Simulation summary

Calculations on baddeleyite (ZrO₂) (uniaxially strained by -1.2% along [010]) with PBEsol yield a volume per atom of 12 Å³ per atom. In the lab, unstrained ZrO2 (P21/c) shows a volume of 11.74 Å³/atom (diffraction).